Computed values

marcasite-type RuSb2 (Pnnm) by DFT-PBEsol → lattice constant a 5.959 Å, lattice parameter b 6.666 Å; vs expt.: a = 5.951, b = 6.674, c = 3.179 Å (X-ray diffraction, on the paper's own axes)
Y3Ga5O12 (YGG) (#230) by PBE+D3 → calculated band gap 3.51 eV; vs expt.: optical gap = 5.93 eV (8 K, host exciton peak)
HgCdSBr (Cmmm) by optB88-vdW → formation energy per atom -0.28 eV per atom
zinc-blende AlAs (F-43m) by DFT (LDA) → static dielectric constant κ 11.4; vs expt.: static permittivity = 10 (zincblende, low frequency)
gamma-Ge3N4 (Fd-3m) by AM05 → cell volume per atom 9.9 A^3/atom
K3GdF6 (#14) by optB88-vdW → lattice constant a 6.328 Å, lattice parameter b 6.624 Å, unit-cell edge length c 10.860 Å, lattice angle β 124.03 deg; vs expt.: a = 6.376, b = 6.592 Å (single crystal, single-crystal X-ray diffraction, on the paper's own axes)
bromargyrite (silver monobromide) by RPBE → bulk modulus B 28 GPa; vs expt.: bulk modulus = 40.6 GPa
NaInTe2 (I4/mcm) by DFT-r2SCAN → lattice constant a 8.386 Å; vs expt.: a = 8.33 Å